DFT results

- ZnMn in Pm-3m: PBEsol magnetization M 1.39 μ_B/atom
- strontium disilicide (SrSi2) in I41/amd, (1 1 0) slab, 7.7 Å thick layer: LDA E_vac − E_F 3.55 eV
- SnHfS3Se in Cm, two-dimensional crystal, 1L: PBE+D3(BJ) (remark: doubtful) ionization potential 6.24 eV
- 2H-SiC in P63mc, (10-10) surface, 8.0 Å film, hydrogen-capped: PBEsol surface formation energy with respect to the bulk and H2 molecules 0.013 J/m^2
- rutile germania in P42/mnm, (1 0 0) slab, 4.4 Å thick layer: HSE06 calculated E_g 4.25 eV [lab value: bulk GeO2 (rutile, P42/mnm): band gap 4.68 eV (10 K, optical absorption)]
- Cr3Ir in Pm-3n, Au substituting for Ir, 25% Au: PBE (remark: doubtful) DOS within ~0.4 eV of E_F 1.365 states/eV per atom
- Zn4MgLi3Ca2Ba2 in Pm: SevenNet-0 (machine-learned potential) cell volume per atom 26.4 Å³ per atom
- Nb4Si3C in Pm-3m: PBE formation energy per atom -0.05 eV/atom